According to DFT (PBE), rhombohedral Co₃Pd₂Ni₂ in R3m has an a-axis length of 2.616 Å, a lattice constant c of 43.86 Å, a mass density of 9.719 g/cm3 and a mean distance to the closest neighbouring atom of 2.529 Å. At the HSE06@PBE level, hexagonal La₂O₃ in P3̄m1 (ε_biax = +1.5% in the (0001) plane) shows a theoretical band gap of 5.5 eV. Measurements on unstrained La2O3 (P-3m1) find a band gap of 6.0 eV. According to rSCAN, hexagonal Zr₄AlGe in P6̄m2 has a density of electronic states g(E) within roughly 0.2 eV on either side of the Fermi level of 0.724 states/eV per atom. According to r2SCAN meta-GGA, Be2ZnCl6 in C222 has an average volume per atom of 28 Å³/atom. According to GFN1-xTB (tight binding), triclinic HfZr₃S₈ in P1 (-2.4% [100] uniaxial strain) has an average volume per atom of 21 Å³/atom. According to DFT (PBEsol), tetragonal YTaO₄ in P4̄m2 has a formation energy from the elements of -3.2 eV/atom. Measurements on YTaO4 (M' monoclinic, P2/c) find a formation enthalpy of -2067 kJ/mol, or -3.571 eV/atom (powder, 298 K, oxide melt solution calorimetry with literature oxide enthalpies). At the optB88-vdW level, SnVH3 in Cmcm shows a theoretical band gap of 0.0 eV. According to DFT (PBEsol), ilmenite NaBiO3 in R-3 (+3.6% shear strain between [11-20] and [1-100]) (remark: doubtful) has a direction-averaged hole mass mh (harmonic mean) of 4.126 m₀. According to r2SCAN meta-GGA, cubic perovskite AlLaO₃ has an electron effective mass of 0.56 m₀. According to DFT (PBE), orthorhombic TiNbMo₂ in Imm2 (ε_biax = -0.75% in the (001) plane) has an a-axis length of 3.168 Å, a unit-cell edge length b of 4.440 Å, a lattice constant c of 9.279 Å, a mass density of 8.464 g/cm3, a mean distance to the closest neighbouring atom of 2.714 Å and a distance from titanium to the closest atom in its first coordination shell of 2.729 Å. According to DFT (PBEsol), Ca2NbSnO6 in P4/mmm has an average volume per atom of 13 Å³/atom. At the DFT (PBEsol) level, CrMoN2 in P-3m1 (+0.75% uniaxial strain along [1-100]) shows a mean strain normal to the load axis of -0.174 %.